Simulation summary

r2SCAN+rVV10 gives CaSc2TiO6 [R-3] (in the CaSc2HfO6 lattice) a calculated band gap of 3.8 eV.

MGGAC gives Mg2SeTe [P4/mmm] (shear strain of +2.25% between the [100] and [001] directions) a calculated band gap of 1.7 eV.

N12 gives Al3PAsSb [P3m1] a calculated band gap of 0.3 eV.

HSE predicts that VCl3 [R-3c] (remark: doubtful) has a calculated band gap of 1.9 eV. Experiment gives VCl3 (R-3) a band gap of 2.08 eV (film, 1 layer, 4.3 K, scanning tunnelling spectroscopy).

r2SCAN-L gives HfTaS3Se [P3m1] a calculated band gap of 0.0 eV.

HSE gives NbRuSi [P-6m2] (ε_biax = +1% in the (10-10) plane) a calculated band gap of 0.0 eV. Experiment gives unstrained NbRuSi (TiFeSi type, oI36, Ima2) a band gap of 0 eV (a metal, no gap).

r²SCAN gives RhPt2 [Immm] a calculated band gap of 0.0 eV.

DSH+SOC gives Ti2Pt2GeSi [R3m] (-3% (0001) biaxial strain, out-of-plane dimension fixed) a calculated band gap of 1.4 eV.

HISS gives Sr3LaFe4C4 [I4mm] a calculated band gap of 0.0 eV.

DD-PBE0 predicts that RbKAuAs [P21/m] has a calculated band gap of 1.8 eV.

mBEEF gives CaAgInSi2 [I-4m2] a calculated band gap of 0.0 eV.

HISS predicts that WIrTiAl [F-43m] (in the NbIrTiAl lattice) has a calculated band gap of 0.0 eV.

LDA (VWN) gives Tl2ICl [Amm2] (ε_biax = +1% in the (001) plane) a calculated band gap of 1.5 eV.

HSE predicts that Y2Al [I4/mcm] (in the Y2Ga lattice) has a calculated band gap of 0.0 eV.

SCAN+rVV10 gives wurtz-stannite MgCu2SiS4 (ε_biax = -1.2% in the (010) plane) a calculated band gap of 2.3 eV. Experiment gives unstrained MgCu2SiS4 (orthorhombic, Pmn21) a band gap of 3.2 eV.

HSE gives Ti3ZnGa3Ge2 [P-62m] (in the Sc3ZnGa3Ge2 lattice) a calculated band gap of 0.0 eV.